Calculated properties

crystal  symmetry  case  observed  theory  remark  result
GeSi<sub>3</sub>C<sub>3</sub>Sn  P3m1  -1% biaxial strain in the (0001) plane  -  rev-vdW-DF2  -  a 3.186 angstrom; lattice constant c 25.48 angstrom; theoretical density 4.622 g/cm3; average nearest-neighbor distance 1.998 angstrom; minimum distance from Sn to its nearest neighbors 2.048 angstrom; distance from Sn to its farthest first-shell neighbor 2.265 angstrom
Sb  Pm-3m  -  a = 3.16 Å (diffraction); Sb (phase not stated): density = 6.691 g/cm³ (298 K, compressed)  DFT-PBEsol  -  a 3.063 angstrom; theoretical density 7.037 g/cm3; average nearest-neighbor distance 3.063 angstrom
CsTlBrF<sub>2</sub>  Imm2  +1% uniaxial strain along [001]  -  DFT-PBE  -  a 7.914 angstrom; unit cell dimension b 9.733 angstrom; lattice constant c 7.671 angstrom; theoretical density 5.117 g/cm3; average nearest-neighbor distance 2.560 angstrom; minimum distance from F to its nearest neighbors 2.219 angstrom
HgZn<sub>3</sub>S<sub>4</sub>  Pm  -  -  DFT-PBEsol  -  a 6.368 angstrom; unit cell dimension b 3.855 angstrom; lattice constant c 6.732 angstrom; theoretical density 5.274 g/cm3; average nearest-neighbor distance 2.343 angstrom; β angle of the conventional unit cell 90.11 °
Ti<sub>8</sub>Si<sub>7</sub>Ge  P2/m  -2.4% uniaxial strain along [100]  -  DFT-PBE  -  a 4.139 angstrom; unit cell dimension b 7.389 angstrom; lattice constant c 7.674 angstrom; theoretical density 4.614 g/cm3; average nearest-neighbor distance 2.649 angstrom; minimum distance from Si to its nearest neighbors 2.633 angstrom
LaNdCuO<sub>4</sub>  I4mm  -2.4% uniaxial strain along [110]  -  DFT-PBE  -  a 3.948 angstrom; lattice constant c 12.37 angstrom; theoretical density 7.077 g/cm3; average nearest-neighbor distance 2.180 angstrom; minimum distance from Cu to its nearest neighbors 1.974 angstrom; distance from Cu to its farthest first-shell neighbor 1.974 angstrom
Ti4Ta3VC8  C2/m  +1.2% uniaxial strain along [001]  -  DFT-r2SCAN  -  a 10.69 angstrom; unit cell dimension b 6.166 angstrom; lattice constant c 5.413 angstrom; theoretical density 8.716 g/cm3; average nearest-neighbor distance 2.170 angstrom; minimum distance from Ta to its nearest neighbors 2.195 angstrom
SnZr2MoS8  P3m1  -  -  rev-vdW-DF2  -  a 3.567 angstrom; lattice constant c 23.10 angstrom; theoretical density 4.264 g/cm3; average nearest-neighbor distance 2.536 angstrom
MnFeAsCl  P3m1  at 4 GPa  -  DFT-PBEsol  -  a 3.592 angstrom; lattice constant c 5.482 angstrom; theoretical density 5.996 g/cm3; average nearest-neighbor distance 2.371 angstrom; mean distance between the iron site and the 7 closest atoms 2.458 angstrom
Mn<sub>2</sub>Fe<sub>3</sub>Co<sub>3</sub>  Pmm2  +3.6% uniaxial strain along [100]  -  DFT-PBEsol  doubtful  a 2.520 angstrom; unit cell dimension b 7.749 angstrom; lattice constant c 4.184 angstrom; theoretical density 9.232 g/cm3; average nearest-neighbor distance 2.388 angstrom; minimum distance from Fe to its nearest neighbors 2.371 angstrom
GaAlP<sub>2</sub>  Pmn2<sub>1</sub>  -  -  DFT-PBEsol  -  a 3.858 angstrom; unit cell dimension b 7.715 angstrom; lattice constant c 5.453 angstrom; theoretical density 3.247 g/cm3; average nearest-neighbor distance 2.359 angstrom; minimum distance from Al to its nearest neighbors 2.364 angstrom
MoGe2  Pnma  +2% uniaxial strain along [001]  MoGe2 (Pnma): a = 6.343, b = 3.451, c = 8.582 Å (diffraction, on the paper's own axes); unstrained MoGe2 (β, MoSi2 type, I4/mmm): density = 8.91 g/cm³ (calculated from X-ray cell)  DFT-r2SCAN  -  a 6.327 angstrom; unit cell dimension b 3.444 angstrom; lattice constant c 8.750 angstrom; theoretical density 8.404 g/cm3; average nearest-neighbor distance 2.605 angstrom; minimum distance from Ge to its nearest neighbors 2.543 angstrom
NaCdSb  Pnma  -2.4% biaxial strain in the (100) plane  -  DFT-r2SCAN  -  a 8.122 angstrom; unit cell dimension b 4.630 angstrom; lattice constant c 8.319 angstrom; theoretical density 5.460 g/cm3; average nearest-neighbor distance 2.954 angstrom; minimum distance from Cd to its nearest neighbors 2.841 angstrom
beta-silicon nitride  -  -2.4% biaxial strain in the (0001) plane  unstrained Si3N4 (P63/m): density = 3.2 g/cm³ (ceramic, hot-pressed, >95% Si3N4); unstrained Si3N4 (β, P63/m): a = 7.608, c = 2.91 Å  DFT-PBEsol  -  a 7.442 angstrom; lattice constant c 2.945 angstrom; theoretical density 3.299 g/cm3; average nearest-neighbor distance 1.709 angstrom; minimum distance from Si to its nearest neighbors 1.704 angstrom; distance from Si to its farthest first-shell neighbor 1.729 angstrom
tetragonal lead titanate  -  -1.5% biaxial strain in the (001) plane  unstrained PbTiO3 (P4mm): density = 7.94 g/cm³; unstrained PbTiO3 (tetragonal perovskite, P4mm): a = 3.902, c = 4.143 Å  DFT-PBEsol  -  a 3.817 angstrom; lattice constant c 4.418 angstrom; theoretical density 7.818 g/cm3; average nearest-neighbor distance 1.984 angstrom; minimum distance from Pb to its nearest neighbors 2.484 angstrom; distance from Pb to its farthest first-shell neighbor 2.772 angstrom
In<sub>6</sub>Se<sub>5</sub>S  -  atomically thin sheet  -  DFT-PBEsol  -  a 6.876 angstrom; average nearest-neighbor distance 2.602 angstrom; z<sub>max</sub> − z<sub>min</sub> of the atomic positions 5.375 angstrom; minimum distance from S to its nearest neighbors 2.529 angstrom; distance from S to its farthest first-shell neighbor 2.529 angstrom